DFT results

We ran PET-OMat-S (machine-learned potential) on AgLi<sub>5</sub>Y<sub>4</sub>La<sub>2</sub> (space group I4/mmm) and found that its volume is 26.5 Å^3/atom.

When Ba2TmCu3O6 (space group P4/mmm) is calculated with PBEsol, the volume is 14.3 Å^3/atom.

We ran PET-MAD-S 1.6 (machine-learned potential) on Ra<sub>4</sub>TeSH<sub>4</sub> (space group Cmmm) and found that its volume is 28.2 Å^3/atom.

When AuCsSe<sub>3</sub> (space group C2/c) is calculated with PBEsol, the volume is 30.2 Å^3/atom. Measurements on AuCsSe3 (C2/c) find a volume of 31.67 Å³/atom (diffraction).

We ran HSE12s on MgRh4Zn2Ge (space group P4/mmm) and found that its volume is 13.5 Å^3/atom.

We ran HSE06 on AuCsTe (space group Pmma) and found that its volume is 42.2 Å^3/atom. As measured, AuCsTe (Pmma) has a volume of 39.55 Å³/atom (diffraction).

We ran PBEsol on HgLiFrSe<sub>2</sub> (space group I-4m2) and found that its volume is 28.2 Å^3/atom.

When SnTiSr<sub>2</sub>O<sub>6</sub> (space group Fm-3m) is calculated with rigid-ion Morse (force field), the volume is 12.7 Å^3/atom.